Compound	Symmetry	System	Functional	Remark	Highest phonon wavenumber at q = 0 (without LO–TO splitting) [1/cm]	experiment
orthorhombic InAl3AsBi3	Amm2, orthorhombic	-	r2SCAN	without LO-TO splitting	323	-
tetragonal ordered Zr2Ge0.5Si0.5	I422, tetragonal	(100) biaxial strain, ε = -3%	MACE-MPA-0 (machine-learned potential)	without LO-TO splitting	257	-
monoclinic SrPdO3	C2/m, monoclinic	+2% biaxial strain in (010), no Poisson relaxation	PBEsol	without LO-TO splitting	597	-
LuScB2O6	R-3	-	r2SCAN	without LO-TO splitting	1242	-
hexagonal hydrogen	P6_3/mmc, hexagonal	-	PET-MAD-S 1.6+D3(BJ) (machine-learned potential)	doubtful: it relaxed to a cell whose proportions differ from the given one's by over 8%; without LO-TO splitting	4386	-
hexagonal BaPtGa	P6_3/mmc, hexagonal	-	SevenNet-l3i5 (machine-learned potential)	without LO-TO splitting	166	-
tetragonal tantalum phosphide	I4_1md, tetragonal	(001) biaxial strain, ε = -1.6%	PBEsol	without LO-TO splitting	414	unstrained TaP (non-centrosymmetric body-centred tetragonal (NbAs type), I41md): highest zone-centre phonon 410.9 cm⁻¹ (single crystal, 300 K, polarized micro-Raman)
tetragonal TaAg2Cu3	P4mm, tetragonal	pressurized to 16 GPa	HSE06	without LO-TO splitting	258	-
orthorhombic BaSrNi2Ru2Ge4	C222, orthorhombic	lattice fixed to that of BaCaNi2Ru2Ge4	MACE-MPA-0 (machine-learned potential)	without LO-TO splitting	243	-
β-tin	-	+2% biaxial strain in (110), no Poisson relaxation	PET-OMAD-S (machine-learned potential)	without LO-TO splitting	120	Sn (β-Sn, I41/amd): highest zone-centre phonon 126.6 cm⁻¹ (Γ5 mode, zero-pressure value of fit to pressure data, Raman spectroscopy)
cubic ScZrRhCu	F-43m, cubic	+2.25% biaxial strain in (001), no Poisson relaxation	PBEsol	without LO-TO splitting	226	-
orthorhombic SnCl3Br	Pmn2_1, orthorhombic	pressurized to 1.5 GPa	PET-OMat-S+D3(BJ) (machine-learned potential)	without LO-TO splitting	374	-
trigonal Zn2Cd4SeTe5	P3m1, trigonal	(0001) biaxial strain, ε = -3%	HSE06	without LO-TO splitting	220	-
Ag2ZnSiS4	Pc	-	r2SCAN	without LO-TO splitting	516	-
Mg2PtAg	Fm-3m	-	PET-OMAD-S (machine-learned potential)	without LO-TO splitting	282	-
Rb2SeCl4IBr	I4mm	+2.4% biaxial strain in the (110) plane	PBEsol	without LO-TO splitting	264	-